Calculated properties

Crystal & Symmetry & System & Method & Remark & Calculated bandgap [eV] & expt. \\
\hline
CuAgCdSnSTe$_3$ & P1, no. 1 & - & rev-vdW-DF2 & - & 0.00 & - \\
Ga$_4$AlN$_4$Sb & Imm2, no. 44 & - & DFT-LDA & - & 0.00 & - \\
ordered Si$_{0.25}$Sn$_{0.75}$O$_2$ & C2/m, no. 12 & - & r2SCAN meta-GGA & - & 2.11 & - \\
Ga$_3$Al$_3$Sb$_4$As$_2$ & P3m1, no. 156 & - & HSE06 hybrid DFT & - & 0.96 & - \\
TiZrSnC & P63mc & - & HSE06 hybrid DFT & - & 0.00 & - \\
V$_5$NbC$_2$N$_4$ & Amm2, no. 38 & in the Ta$_5$NbC$_2$N$_4$ lattice & HSEsol & - & 0.00 & - \\
Cs2Zn2SnTe4 & C2/m & on the lattice of Cs2Cd2SnTe4 & GGA-PBEsol & - & 0.37 & - \\
Mg$_2$SnSe$_4$ & I-42m, no. 121 & - & DD-r²SCANH & - & 3.30 & - \\
CoCrF$_6$ & R-3, no. 148 & in the CoWF$_6$ lattice & r2SCAN meta-GGA & doubtful: the run may have ended in a false, metastable or unconverged electronic or spin state & 0.00 & - \\
SrMg$_5$Pd$_2$ & Immm, no. 71 & - & optPBE-vdW & - & 0.00 & - \\
Ga$_2$SiO$_5$ & Pnnm, no. 58 & - & HSE06 hybrid DFT & - & 5.40 & - \\
Pb3Hf2ZrO9 & P3m1 & - & HSE06 hybrid DFT & - & 4.19 & - \\
RhIrAl$_2$ & Fm-3m, no. 225 & - & GGA-PBEsol & - & 0.00 & - \\
Ge$_2$O$_3$ & R-3, no. 148 & - & HSE06 hybrid DFT & - & 3.89 & - \\
La$_3$LuO$_6$ & P3m1, no. 156 & - & DSH+SOC & - & 6.49 & - \\
LaOsSi$_3$ & I4mm, no. 107 & - & revTPSS & - & 0.00 & - \\
ordered MgSe$_{0.25}$Te$_{0.75}$ & I-42m, no. 121 & - & GGA-PBEsol & - & 2.19 & - \\
CoWF$_6$ & R-3, no. 148 & - & HSE06 hybrid DFT & doubtful & 1.80 & - \\
GeHfO$_3$ & R3m, no. 160 & - & v2-sregTM & - & 3.67 & - \\
C2HgN2S2 & P21/c & - & MN12-SX & - & 3.73 & - \\
RbAlSbH & P3m1, no. 156 & - & HSEsol & - & 2.32 & - \\
Nb8Ag & I4/mmm & +1% biaxial strain in the (001) plane & r2SCAN meta-GGA & - & 0.00 & - \\
Xe & P6$_3$/mmc, no. 194 & at 4.5 GPa & sX-LDA & - & 7.15 & Xe (Fm-3m) at ambient pressure: band gap = 9.28 eV (experimental value quoted from Haensel et al.) \\
SrHSCl & P6$_3$mc, no. 186 & - & DD-r²SCANH & - & 6.94 & - \\